* Ba2ScAl3O8 (P3): OFR2 E_f -3.12 eV atom⁻¹
* Ta2CoAl3 (R-3m): PBEsol volume 14.4 A^3/atom
* scheelite-type BaWO4 (I41/a), -2.25% biaxial strain in the (001) plane: PBEsol total energy per atom referenced to zero strain 6.808 meV per atom, direction-averaged in-plane stress σip (positive for tension) -2.714 GPa
* CaO4 (C2/c): SevenNet-l3i5 (machine-learned potential) (remark: doubtful: it relaxed to a cell whose proportions differ from the given one's by over 8%) bulk modulus B0 81 GPa
* Sc2Si4O11 (P-1), -0.8% [100] uniaxial strain: LDA (remark: doubtful) directional harmonic mean hole mass ⟨1/mh*⟩⁻¹ 5.990 m_0
* Sr2Cr2O5 (Pmmm), FM: r2SCAN E_f -2.59 eV atom⁻¹
* C8H6I4 (P-1), at 6 GPa: SCAN conduction-band effective mass 1.51 m_0
* Pd4Ni3Ga (I4/mmm): PBEsol E_f -0.19 eV atom⁻¹
* 1T-NbSe2, [0001], [11-20] shear strain component = +1.5%: r²SCAN+D3(BJ) mean nearest-neighbour (NN) spacing 2.596 angstrom, d_min(Nb–first shell) 2.596 angstrom, longest Nb bond length in the first coordination shell 2.599 angstrom
* GdScCu4 (Pmna): PBEsol density of states N(E) averaged over approximately EF ± 0.4 eV 0.730 states/eV per atom, spin polarization ratio near the Fermi energy -6.78 %, largest atomic spin magnetic moment 7.020 Bohr magnetons
* MnCo2B4 (Immm): PET-OMat-S (machine-learned potential) volume 7.6 A^3/atom
* HfVCr2N2 (Amm2): optB86b-vdW density of states N(E) averaged over approximately EF ± 0.2 eV 0.954 states/eV per atom, spin polarization ratio near the Fermi energy 5.93 %, largest atomic spin magnetic moment 0.680 Bohr magnetons
* Pt6Cu8SnPb (P-1), (001) in-plane biaxial strain of -0.5%: PBEsol density of states N(E) averaged over approximately EF ± 0.4 eV 0.350 states/eV per atom, total energy per atom referenced to zero strain 0.510 meV per atom, direction-averaged in-plane stress σip (positive for tension) -1.162 GPa
* anti-ReO3 Cu3N, (110) in-plane biaxial strain of +0.8%: r2SCAN computed E_gap 0.21 eV; vs experiment: unstrained Cu3N (Pm-3m): band gap 1.75 eV
* InSnCrCl6 (P3): rVV10 bulk modulus B0 21 GPa
* C14H12F12I2N2 (P-1), at 6 GPa: r2SCAN (remark: doubtful) conduction-band effective mass 4.76 m_0
* VSe5 (Cmcm), FM: r²SCAN+D3(BJ) volume 23.7 A^3/atom
* CuCNS (P63mc), -4.5% uniaxial strain along [11-20]: HSE06 computed E_gap 3.35 eV; vs experiment: unstrained CuCNS (P63mc): band gap 3.6 eV
* InGa5AsSb5 (P3m1), +1.2% uniaxial strain along [0001]: r²SCAN-L volume 29.2 A^3/atom
* MnVSe3 (P21/m), +1.5% biaxial strain in the (001) plane: r²SCAN+rVV10 magnetization M 0.00 μB/atom
* CaCuAs (P6_3/mmc): HSE06 (remark: doubtful: it includes the strain energy of another functional's geometry) E_f -0.94 eV atom⁻¹
* ZnPo (F-43m): r²SCAN+SOC volume 32.1 A^3/atom; vs experiment: volume 31.39 Å³/atom (diffraction)
* C16H6S6 (C2/c): LDA conduction-band effective mass 2.84 m_0
* Ti3VC2P2 (P-6m2), P-6m2 atomic arrangement with 20% mixed pairs: PET-OMat-S (machine-learned potential) volume 12.2 A^3/atom